DFT results

compound & space group & system & theory & remark & result & expt. \\
\hline
Sn₂O₃ & No. 148 & - & HSE06 & doubtful & mean electron mass 0.93 electron masses & - \\
Pt2Cu3Al4 & P2/m & neutral Cu vacancy (next to 5 Al, 2 Cu and 3 Pt), 36-atom cell & SG4 & - & density of states within about 0.4 eV of the Fermi level 0.372 states/eV per atom & - \\
Ca₂ZnSn & No. 123 & neutral Ca self-interstitial (Caᵢ), 32-site supercell & r2SCAN & - & density of states within about 0.4 eV of the Fermi level 0.437 states/eV per atom & - \\
ilmenite MgTiO₃ & - & - & HSE06 & - & volume 10 Å³ per atom & volume = 10.26 Å³/atom (diffraction) \\
LaY₂Cu₂Al₇ & No. 12 & neutral Cu self-interstitial (Cuᵢ), 36-site supercell & r2SCAN+D3(BJ) & - & density of states within about 0.4 eV of the Fermi level 0.351 states/eV per atom & - \\
Cs2CaMnF6 & Fm-3m & Cl substituting for F, 1 in 18 & PBEsol & - & net spin moment of the cell 15 μB; largest spin moment on one atom 4.379 μB & - \\
CaPb₇Se₈ & No. 42 & close dopant pair & HSE06 & doubtful: it includes the strain energy of another functional's geometry & interaction energy of the pair (negative for attraction) -0.003 eV & - \\
La₂Zr₂O₅Te₂ & No. 139 & neutral O vacancy defect (v(O)) (2-fold site), relative to the pure elements, supercell of 33 atoms & HSE06 & doubtful: it includes the strain energy of another functional's geometry & defect formation energy 6.7 eV & - \\
Cu2CdSiS4 & Pmn21 & Ga substituting for Cd, 1 in 4 & PBEsol & doubtful: the moment doesn't fit the electron count, so bands are partly filled on this k-mesh & calculated widest gap near the Fermi level 0.448 eV; calculated gap between filled and empty levels 0.000 eV & undoped Cu2CdSiS4 (Pmn21): band gap = 2.52 eV (powder, UV/Vis/NIR diffuse reflectance) \\
Fe₂Rh₃Cu & No. 164 & - & HSE06 & - & calculated band gap 0.0 eV & - \\
HfZr₂Ga₂ & No. 127 & - & OFR2 & - & density of states within about 0.4 eV of the Fermi level 1.001 states/eV per atom & - \\
Au2Ag3In2 & C2/m & - & HSE06 & doubtful: it includes the strain energy of another functional's geometry & energy of formation -0.1 eV per atom & - \\
Sc₃AlO₆ & No. 36 & Cl incorporated on the O sublattice (Cl(O)) (site 2 of 4), 1 out of 24 & r2SCAN & - & substitution energy 5.7 eV & - \\
Pd₅SnTe₂ & - & neutral Pd vacancy defect (v(Pd)) (10-fold site) in a sheet, 32-site supercell & r2SCAN & doubtful & work function 4.7 eV & - \\
HfSn₂Se₆ & No. 148 & - & HSE06+D3(BJ) & - & calculated widest gap near the Fermi level 0.852 eV; calculated gap between filled and empty levels 0.852 eV & - \\
Fe₅Co₆Al & - & (001)-cut slab, film thickness ~12 Å, {110}-oriented with respect to the parent cubic axes & r2SCAN & - & net moment 2.0 μB per atom & - \\
MgCu₂O₃ & No. 59 & (010) surface plane, 18.7 Å thick film & PBEsol & - & work function 5.6 eV & - \\
LaVO₄ & No. 88 & (001) surface plane, 5.9 Å thick film & HISS+SOC & - & calculated smallest direct gap 5.746 eV & - \\
K2LiRhH6 & Fm-3m & - & r2SCAN & - & bulk modulus 34 GPa & - \\
InSiTe₃ & No. 162 & 2D sheet, thickness of 3 layers & r2SCAN+D3(BJ) & - & mean electron mass 0.28 electron masses & - \\
Cs₄H₂FBr & No. 47 & - & HSEsol & - & calculated band gap 3.6 eV & - \\
KClF₆ & No. 148 & S incorporated on the Cl sublattice (S(Cl)), 1 out of 4 & r2SCAN & doubtful: the cell's symmetry or starting geometry may have kept it from a lower structure & substitution energy -6.0 eV & - \\
Al₆Te₅Se₃ & No. 6 & - & rev-vdW-DF2 & - & energy of formation -0.5 eV per atom & - \\
ZrTi₆Sn₄ & No. 12 & - & r2SCAN+SOC & - & density of states within about 0.4 eV of the Fermi level 0.975 states/eV per atom & - \\